| compound | symmetry | case | expt. | theory | remark | result |
|---|---|---|---|---|---|---|
| strontium lead fluoride (SrPbF6) | R-3m, rhombohedral | - | - | HSE06 | - | formation enthalpy -2.73 eV/atom |
| Mg2Sn2GeO8 | C2, monoclinic | - | - | PBEsol | - | G_H 54.73 GPa; isotropic Young's modulus in the Voigt–Reuss–Hill (VRH) scheme 144.1 GPa; highest phonon frequency at q = 0 for the cell used in the calculation 678.2 1/cm; mixing enthalpy with respect to C2/m Mg2Ge3O8 and C2/m Mg2Sn3O8 15.95 meV atom⁻¹; VRH Poisson's ratio 0.317; longitudinal sound velocity v_l (polycrystalline) 6.225 km/s |
| lithium cadmium tin telluride (Li2CdSnTe4) | I-42m, tetragonal | - | - | PBEsol | without LO-TO splitting | highest phonon wavenumber at q = 0 (without LO–TO splitting) 343 1/cm |
| cadmium sulfide (CdS) | P63mc, hexagonal | - | CdS (F-43m): volume = 24.81 Å³/atom (diffraction) | Stillinger-Weber (force field) | - | volume 24.8 Å³/atom |
| rubidium lithium magnesium selenide (RbLiMgSe2) | I-4m2, tetragonal | - | - | PBEsol | - | formation enthalpy -1.28 eV/atom |
| SrSb2SnO6 | R3 | +1.5% uniaxial strain along [0001] | - | r2SCAN | doubtful | static dielectric constant 7.0 |
| intermetallic Ta2Ni3Rh | R-3m, rhombohedral | - | - | PBEsol | - | theoretical energy band gap 0.00 eV |
| intermetallic Pd3Zn | I4/mmm, tetragonal | - | - | HSE06 | - | electronic density of states near the Fermi level (within about 0.2 eV) 0.360 states/eV per atom; average v_F 3.683 10⁵ m/s |